Computed values

When CeB4 (cerium tetraboride) (P4/mbm, tetragonal) is calculated with rVV10, the formation energy is -0.59 eV/atom. In the lab, AlO(OH) (Pmn21) shows a = 2.83 Å (single crystal, 295 K, single-crystal X-ray diffraction, on the paper's own axes). When AlO(OH) (Pmn21) is calculated with SCAN, the lattice constant a is 2.827 Å, the lattice constant b is 4.212 Å and the lattice constant c is 4.702 Å.